Cu₂HgSiSe₄ in I-4, (001) biaxial strain, ε = -0.8% | MACE-MPA-0+D3(BJ) (machine-learned potential) | atomic volume: 22.4 Å³/atom
ScCo₈Ni₃Ga₄ in R-3m | GGA-PBE | atomic volume: 11.9 Å³/atom
body-centered tetragonal zinc oxide | PET-OMat-S (machine-learned potential) | atomic volume: 13.0 Å³/atom [observed: ZnO (P63mc): volume = 11.90 Å³/atom (293 K, diffraction)]
LuCuCr₃O₈ in P3m1 | PBE+U | atomic volume: 11.6 Å³/atom
K2NiF4-type Sr₂MoO₄ | GGA-PBE | atomic volume: 14.3 Å³/atom
ordered Hf₀.₅Zr₀.₅S₂ in C2/m | PET-MAD-S 1.6+D3(BJ) (machine-learned potential) | atomic volume: 22.6 Å³/atom
Ba₃FeN₃ in P6₃/m, (0001) biaxial strain, ε = -1.5% | MACE-MPA-0 (machine-learned potential) | atomic volume: 22.7 Å³/atom
hexagonal hafnium diboride, (0001) biaxial strain, ε = +0.8% | PW91 | atomic volume: 10.1 Å³/atom [observed: unstrained HfB2 (P6/mmm): volume = 9.90 Å³/atom (diffraction)]
Ba₃Au₂ in R-3, (0001) biaxial strain, ε = -2% | GGA-PBEsol | atomic volume: 35.3 Å³/atom
HfTaMoC₃ in C2/c | PET-MAD-S 1.6 (machine-learned potential) | atomic volume: 11.2 Å³/atom
manganese sulfide in P6₃/mmc | SevenNet-l3i5 (machine-learned potential) | atomic volume: 16.8 Å³/atom [observed: MnS (F-43m): volume = 21.95 Å³/atom (diffraction)]
Ca₂Ni₆P₅ in I4/mmm | GGA-PBE | atomic volume: 13.7 Å³/atom